PBEsol+U run on VGaF3 [Pm-3m, cubic], -2% biaxial strain parallel to (001) finished: net spin moment = 0.00 μB/atom
PET-OMat-S (machine-learned potential) run on MnFeAu4Pd3 [P-1, triclinic], 100% unlike-species pairs, P-1 ordering finished: enthalpy of formation = -0.13 eV per atom
PET-OMAD-S (machine-learned potential) run on MgPb4S4Se [R3m, rhombohedral] finished: polycrystalline shear modulus in the Voigt-Reuss-Hill approximation = 27.68 GPa, VRH-averaged elastic modulus E = 71.20 GPa, C11 = 85.12 GPa, C12 = 33.79 GPa, C13 = 44.10 GPa, C33 = 86.28 GPa
PBEsol+SOC run on UFe3B2 [P6/mmm, hexagonal], +4.5% biaxial strain parallel to (0001) finished: atomic volume = 10.9 Å³/atom; vs expt.: unstrained UFe3B2 (P6/mmm): volume 11.04 Å³/atom (diffraction)
r²SCAN run on KNaZn3O4 [Cm, monoclinic], +0.75% biaxial strain parallel to (001) finished: length of lattice vector a = 11.91 Å, unit-cell parameter b = 3.396 Å, lattice parameter c = 8.349 Å, calculated density = 4.410 g/cm³, ⟨d_NN⟩ = 2.054 Å, d_min(Zn–first shell) = 1.899 Å
PBEsol run on SnTe (tin(II) telluride) [P6_3/mmc, hexagonal] finished: enthalpy of formation = -0.24 eV per atom; vs expt.: SnTe (cubic, Fm-3m): formation enthalpy -61 kJ/mol, or -0.316 eV/atom
PBEsol run on Ru7Ga3 [C2/m, monoclinic] finished: bulk modulus B_0 = 258 GPa
r²SCAN run on Ru3GaGe2 [P6/mmm, hexagonal], 60% unlike-species pairs, P6/mmm ordering finished: atomic volume = 16.5 Å³/atom
r²SCAN+D3(BJ) run on tetragonal CHN, under an applied pressure of 3 GPa (remark: doubtful) finished: direction-averaged hole mass m_h (harmonic mean) = 1.977 mₑ
r²SCAN+D3(BJ)-ATM run on C6H12Se2 [P-1], at 0.5 GPa finished: calculated E_gap = 1.90 eV
HSE06 run on Zn5In2S8 [I-4m2] finished: calculated E_gap = 2.65 eV; vs expt.: Zn5In2S8 (P3m1): band gap 2.88 eV (powder, diffuse reflectance)
evGW0@r²SCAN run on Mg3In2P4 [C2/c, monoclinic], under an applied pressure of 6 GPa finished: calculated lowest direct band-gap energy E_dir = 1.876 eV
r²SCAN run on W2CoAl3 [R-3m, rhombohedral], (0001) in-plane biaxial strain of +3%, no out-of-plane cell relaxation finished: ⟨d_NN⟩ = 2.491 Å, d_min(W–first shell) = 2.671 Å, first-shell W bond distance (max.) = 3.162 Å
PBEsol run on Co4Ni [Immm, orthorhombic], +0.8% biaxial strain parallel to (100) finished: electronic density of states near the Fermi level (within about 0.2 eV) = 1.114 states/eV per atom, spin polarization P close to the Fermi level = -73.20 %, maximum local spin moment = 1.635 Bohr magnetons, ΔE vs. the undeformed cell = 1.843 meV atom⁻¹, mean in-plane stress σ_∥ (positive = tensile) = 3.630 GPa
PBEsol run on Sc2AuGa3 [P3m1, trigonal] finished: enthalpy of formation = -0.72 eV per atom
BEEF-vdW run on MgCrGaO4 [Imma, orthorhombic] (remark: not the ground state) finished: net spin moment = 0.43 μB/atom
GAM run on ZnScAlTe4 [I-4] finished: direction-averaged hole mass m_h (harmonic mean) = 2.242 mₑ
PBEsol run on Fe3Al3Si [R-3m, rhombohedral] finished: bulk modulus B_0 = 178 GPa
HSE06 run on AgCuAl2S4 [I-42m, tetragonal], under an applied pressure of 10 GPa finished: atomic volume = 17.9 Å³/atom
SCAN+rVV10 run on WNi2Si3 [Pmc21], +1.5% biaxial strain in the (100) plane finished: electronic density of states near the Fermi level (within about 0.4 eV) = 0.257 states/eV per atom
v2-sregTM run on TaMn2Ga [P4/mmm, tetragonal] finished: net spin moment = 0.65 μB/atom
mBJ run on corundum-type In2O3 [R-3c], -4.5% uniaxial strain along [1-100] finished: CBM effective mass = 0.28 mₑ; vs expt.: unstrained In2O3 (cubic, Ia-3): electron mass 0.3 m_e
PET-OMat-S (machine-learned potential) run on BaMg2Ag3 [P4/mmm] (remark: without LO-TO splitting) finished: top zone-centre optical mode = 217 cm-1
EAM (force field) run on PtAgCuAl [Pmmm, orthorhombic] (remark: doubtful: it relaxed to a cell whose proportions differ from the given one's by over 8%; without LO-TO splitting) finished: top zone-centre optical mode = 296 cm-1